[HSE06@PBE] AsI3 [#173], keeping the PI3 lattice: calculated lowest direct bandgap = 2.743 eV
[HSE06@PBE] Li2CO3 [C2/m]: calculated lowest direct bandgap = 6.804 eV [measured: Li2CO3 (C2/c): optical gap 7.5 eV (roughly, between 7.1 and 7.6 eV by the onset's assumed shape, at 295 K, by reflection electron energy loss spectroscopy)]
[r2SCAN meta-GGA] MgGeN2 [#166], -1% biaxial strain parallel to (0001): calculated lowest direct bandgap = 3.592 eV [measured: MgGeN2 (Pna21): band gap 4.28 eV (film, optical transmittance)]
[HSE06 hybrid DFT] SnSi2O6 [#5], +3% uniaxial deformation along [100], cell otherwise fixed: calculated lowest direct bandgap = 5.412 eV
[DFT (PBEsol)] TiZrMn2O6 [#146]: calculated lowest direct bandgap = 1.678 eV
[PBE0] GaInSc2SiO8 [#8]: calculated lowest direct bandgap = 5.651 eV
[LAK] TiHfPbCaO6 [#6], external pressure of 3 GPa (remark: doubtful: the cells may differ in a second way, such as a distortion that only some of them made, so their differences needn't come from the stated change): calculated lowest direct bandgap = 3.369 eV
[GW (G0W0@PBEsol)] La2O2Te [I4/mmm]: calculated lowest direct bandgap = 3.615 eV
[DFT (PBEsol)] Na2SO4-V, -1.5% biaxial strain parallel to (001): calculated lowest direct bandgap = 5.210 eV
[DFT (PBEsol)] α-Zn3P2, (100)-plane biaxial strain: +3%, cell clamped out of plane (remark: doubtful: the gap is so narrow that the bands may be crossed or inverted): calculated lowest direct bandgap = 0.134 eV [measured: unstrained Zn3P2 (P42/nmc): band gap 1.5 eV (300 K, direct)]
[DFT (PBEsol)] SnCeBa2O6 [#123]: calculated lowest direct bandgap = 2.291 eV
[HSE06@PBE] BiSbSeTe2, sheet, +0.8% uniaxial strain in its plane, at right angles to a shortest lattice vector: calculated lowest direct bandgap = 1.395 eV
[HSE06@PBE] Ge2SiP3, nanosheet: calculated lowest direct bandgap = 2.461 eV
[GW (G0W0@PBE)] AlB2N3 [#8], +2% uniaxial deformation along [001]: calculated lowest direct bandgap = 4.779 eV
[TPSS] tetragonal perovskite TiBaO3, -2% uniaxial deformation along [001]: calculated lowest direct bandgap = 2.490 eV [measured: unstrained TiBaO3 (P4mm): smallest direct gap 3.05 eV (298 K, optical absorption)]
[HSE06@PBE] ordered In0.5Al0.5N [#123]: calculated lowest direct bandgap = 3.547 eV [measured: In0.5Al0.5N (alloy, wurtzite, P63mc): optical gap 2.56 eV (film, sputtered on sapphire, degenerate n-type 10^20-10^21 cm-3, Burstein-Moss shifted)]